Simulation summary

MACE-MPA-0 (machine-learned potential) predicts that ordered Sn0.5Ge0.25Si0.25O2 (P2/m, No. 10) has a volume of 11 Å³/atom.

Measurements on Cu (Fm-3m) find a volume of 11.79 Å³/atom (293 K, diffraction). MACE-MPA-0 (machine-learned potential) predicts that Cu (Fm-3m) has a volume of 12 Å³/atom.

As measured, PdCu3 (Pm-3m) has a volume of 12.56 Å³/atom (diffraction). GGA-PBE predicts that Cu3Au-type PdCu3 has a volume of 13 Å³/atom.

In the lab, Cs2PdF6 (Fm-3m) shows a volume of 20.25 Å³/atom (diffraction). GGA-PBEsol gives Cs2PdF6 (Fm-3m, No. 225) a volume of 20 Å³/atom.